Computed values

[rev-vdW-DF2] Sb3GaSeS3Te2 in Cm, monoclinic, 2D sheet, 1-layer slab: calculated band gap = 0.4 eV
[SCAN] ordered Sc2S1.5Se1.5, point defect Pb_{Sc} (next to 4 S and 2 Se) in a sheet, 1-in-8 replacement (remark: doubtful): workfunction = 6.0 eV
[DFT (r2SCAN)] HfSe2 in P2_1/c, monoclinic, (001) face, 9.7 Å slab: calculated direct band gap = 1.355 eV; vs experimental value: bulk HfSe2 (1T, P-3m1): smallest direct gap 2.02 eV (reflectivity)
[DFT (PBEsol)] zinc-blende GaAs in F-43m, (110) surface, 4.1 Å film (remark: doubtful: it includes the strain energy of another functional's geometry): γ_surf = 0.6 J m-2; vs experimental value: surface energy 0.73 J/m² (single crystal, (110) face, indentation bend fracture)
[mBJ] ordered In0.25Ga0.75Sb in P-43m, cubic: hole effective mass (harmonic mean over directions) = 0.085 mₑ
[DFT (PBE)] orthorhombic PtSi, (010) face, 7.3 Å slab: γ_surf = 1.4 J m-2
[DFT (PBE)] Al2NP in R3m, (11-20) surface, 3.5 Å film: calculated band gap = 2.6 eV
[optB88-vdW] ZrCl4 in P2/c, monoclinic: mean atomic volume = 27 Å³ per atom; vs experimental value: volume 27.82 Å³/atom (diffraction)
[DFT (LDA)] PdNiSi2 in P21/m, (001) surface, 5.8 Å film (remark: doubtful: it includes the strain energy of another functional's geometry): γ_surf = 2.2 J m-2
[DFT (PBEsol)] fluorite-type CoSi2 in Fm-3m, cubic, (111) face, 15.3 Å slab: mean nearest-neighbor separation = 2.288 Å, z_max − z_min of the slab's atomic positions = 13.59 Å, min. internuclear distance = 2.267 Å
[DFT (PBE)] W, (001)-cut slab, approximately 14 Å thick, with Mo on the outermost W sites: workfunction = 3.9 eV
[LAK] w-AlN, neutral point defect Li_{i}, simulation box of 36 atoms (remark: doubtful): M_tot per cell = 0.111 μ_B, largest local spin magnetic moment μ_spin = 0.002 μ_B
[DFT (r2SCAN)] Nb2CSn MAX phase in P6_3/mmc, hexagonal, point defect N_{C}, N doping level: 25%: a-axis lattice constant = 3.271 Å, unit-cell edge length c = 13.69 Å, avg. dopant–NN distance (6 neighbors) = 2.174 Å, change in average atomic volume = -0.337 %
[PET-OMAD-S+D3(BJ) (machine-learned potential)] ordered W0.5Mo0.5Se2 in Pmma, orthorhombic: E_form = -0.6 eV/atom
[DFT (r2SCAN)] C15 SrIr2, point defect Ni_{Ir}, 1-in-16 replacement: electronic density of states near the Fermi level (within about 0.4 eV) = 0.854 states/eV per atom
[HSE06@PBE] ordered In0.5Ga0.5P in Pmn2_1, orthorhombic, (100) face, 10.0 Å slab: E_vac − E_CBM = 4.0 eV
[DFT (LDA)] HfSn2S4Se2 in Cm, monoclinic: calculated direct band gap = 0.807 eV
[PBEsol+D3(BJ)] SbAsO4 in P2_1/m, monoclinic, 2D sheet, 1-layer slab: E_vac − E_CBM = 2.7 eV
[DFT (PBE)] fluorite-type LuH2 in Fm-3m, cubic, (111) face, 14.5 Å slab: electronic density of states near the Fermi level (within about 0.2 eV) = 0.161 states/eV per atom
[DFT (r2SCAN)] CaIrO3-type NaMgF3: average electron effective mass = 0.54 mₑ
[DFT (LDA)] RuCoAl2 in P4/mmm, (110) surface, 6.2 Å film: electronic density of states near the Fermi level (within about 0.2 eV) = 1.104 states/eV per atom
[RPBE] ordered Hf0.5Ti0.5CuGe in I4mm, tetragonal, (100) face, 3.7 Å slab: electronic density of states near the Fermi level (within about 0.2 eV) = 0.883 states/eV per atom
[DFT (PBEsol)] ilmenite-type LiNbO3, (0001) face, 9.4 Å slab: γ_surf = 0.3 J m-2
[DFT (PBE)] Ba2PbO4 in Pbam, orthorhombic: E_form = -2.0 eV/atom
[DFT (PBE)] IrO2 in Pa-3, cubic, (001) face, 9.7 Å slab: workfunction = 5.5 eV
[DFT (PBE)] NiFe in C2/m, monoclinic, (100) face, 8.3 Å slab: mean nearest-neighbor separation = 2.470 Å, z_max − z_min of the slab's atomic positions = 6.111 Å, min. internuclear distance = 2.463 Å
[DFT (PBEsol)] ordered ZnS0.2Se0.4Te0.4 in R3m, rhombohedral, (11-20) face, 8.1 Å slab: mean nearest-neighbor separation = 2.417 Å, z_max − z_min of the slab's atomic positions = 7.078 Å, min. internuclear distance = 2.255 Å
[DFT (PBE)] InAl2P2As in P3m1, trigonal, (11-20) face, 4.0 Å slab: ionization energy = 5.9 eV
[DFT (PBEsol)] ordered Sn0.75Si0.25O2 in Immm, orthorhombic: a-axis lattice constant = 6.168 Å, unit cell dimension b = 6.557 Å, unit-cell edge length c = 6.574 Å
[SevenNet-0 (machine-learned potential)] ordered Mg0.5Zn0.5O in Cm, monoclinic, neutral point defect V_{O} (next to 3 Mg and 1 Zn), -2% biaxial (10-10) strain, 32-atom supercell, elemental reference states: E_f = 6.0 eV
[RPBE] Au in I4/mmm, (100) surface, 11.9 Å film: electronic density of states near the Fermi level (within about 0.2 eV) = 0.299 states/eV per atom
[DFT (r2SCAN)] O3-type NaCrS2, point defect P_{S}, P doping level: 25% (remark: doubtful: the moment doesn't fit the electron count, so bands are partly filled on this k-mesh): M_tot per cell = 5.437 μ_B, largest local spin magnetic moment μ_spin = 3.046 μ_B